Compound  Symmetry  Theory  Computed lowest direct bandgap [eV]  lab value
wurtzite zinc monosulfide  P6$_{3}$mc  GW (G₀W₀@PBE)  3.461  band gap 3.87 eV
ordered Sn$_{0.125}$Ge$_{0.125}$Si$_{0.75}$  P$\bar{4}$2m  B3PW91  1.174  -